Compound  Space group  Case  experiment  Method  Remark  Result
GeSi3C3Sn  P3m1  neutral C vacancy (next to 3 Si and 1 Sn), 32-atom cell, from the pure elements  -  DFT-LDA  doubtful: it includes the strain energy of another functional's geometry  energy of formation 1.43 eV
WN  P63mc  (10-10)-oriented surface, film thickness 7.6 Å  WN (phase not stated): work function 5 eV (capacitor top electrode material)  rev-vdW-DF2  -  workfunction 4.61 eV
2H-SnS2  P-3m1  sheet, 3 layers  bulk SnS2 (P-3m1): smallest direct gap 2.88 eV (optical measurement)  PBE+D3(BJ)  -  calculated min. direct gap 1.738 eV
AuInSn2  P4/mmm  -  -  DFT (PBEsol)  -  lowest ω_opt(Γ) (< 0 if imaginary) 42.53 1/cm
TiNbO4  I-4m2  -  -  DFT (PBEsol)  -  unit-cell edge length a 3.904 Å; c 9.554 Å; mass density 4.669 g/cm3; mean distance to the closest neighbouring atom 1.988 Å; smallest interatomic separation 1.988 Å
δ-GaSe  P63mc  2D form, 3 ML  -  PBE+D3(BJ)  -  cleavage energy 0.30 J/m²
NbMoSe4  P-6m2  neutral Mo vacancy (VMo), periodic cell with 24 atoms  -  rev-vdW-DF2  -  average nearest-neighbor outward relaxation at the defect site -0.004 Å; maximum displacement of a host atom from its unrelaxed position 0.027 Å
GaAlO3  R3c  (11-20)-oriented surface, film thickness 9.9 Å  -  PBE+D3  doubtful: it includes the strain energy of another functional's geometry  surface energy per unit area 2.04 J/m²
Ni3Al4  C2/m  (001)-oriented surface, film thickness 13.5 Å  -  DFT (PBEsol)  -  surface energy per unit area 1.63 J/m²
InGa2As3  Cm  -  -  GFN1-xTB (tight binding)  -  polycrystalline shear modulus in the Voigt-Reuss-Hill approximation 24.55 GPa; Young's modulus (Voigt–Reuss–Hill average) 64.88 GPa
ordered GaTe0.5Se0.5  -  2D form  -  HSE06@PBE  -  calculated E_gap 2.41 eV
nevskite (BiSe)  P-3m1  Cl substituting for Se (site 1 of 3), 1 in 18  -  r²SCAN+D3(BJ)  -  energy of substitution -0.02 eV
hexagonal diamond Sn  P63/mmc  (0001) surface, 7.6 Å film, hydrogen-capped  -  DFT (PBEsol)  -  ionisation energy 4.58 eV
ordered Mg0.75Zn0.25Te  P63mc  -  -  DFT (PBE)  -  energy relative to the composition-weighted average of MgTe and ZnTe in their P63mc forms 9.727 meV per atom
ordered PbS0.5Se0.5  R-3m  (11-20)-oriented surface, film thickness 8.5 Å  -  PBE0@PBE  -  electron affinity 2.98 eV
rhombohedral KNbO3  R3m  -  -  DFT (PBE)  -  calculated E_gap 2.46 eV
alpha-CaF2  -  S incorporated on the F sublattice (SF), 1/32 substitution  -  RPBE  doubtful: it includes the strain energy of another functional's geometry  energy of substitution 6.83 eV
MgO  P42/mnm  (100)-oriented surface, film thickness 5.6 Å  bulk MgO (phase not stated): band gap 7.8 eV (bulk value, approximate)  r²SCAN+D4  -  calculated E_gap 4.48 eV
AlN  F-43m  neutral N vacancy (VN), periodic cell with 32 atoms  undoped AlN (zinc blende, F-43m): band gap 5.34 eV (indirect)  hybrid DFT (HSE06)  -  calculated maximum gap around the Fermi energy 3.587 eV; calculated energy separation between the highest filled and lowest empty states 0.000 eV
SrCo2P2  I4/mmm  -  -  DFT (PBEsol)  -  DOS within ~0.2 eV of E_F 0.712 states/eV per atom; electron spin polarization in an energy window around E_F 28.80 %; maximum local spin moment 0.335 μB
In3GaP4  Amm2  -  -  MACE-MPA-0+D3(BJ) (machine-learned potential)  -  atomic volume 24.5 Å3/atom
LuSi2NbO8  I-4m2  Ga incorporated on the Si sublattice (GaSi) (site 1 of 2), 1/6 substitution  -  DFT (r2SCAN)  doubtful  total spin magnetic moment of the cell 0.999 μB
MoSe2  -  P incorporated on the Se sublattice (PSe) in a sheet, 7.14% P substitution  -  DFT (PBEsol)  -  ionisation energy 5.31 eV
ordered W0.5Mo0.5Te2  P-6m2  neutral Te-on-W antisite defect (TeW), 24-atom supercell, elemental reference states  -  SevenNet-l3i5 (machine-learned potential)  doubtful: it includes the strain energy of another functional's geometry  energy of formation 2.00 eV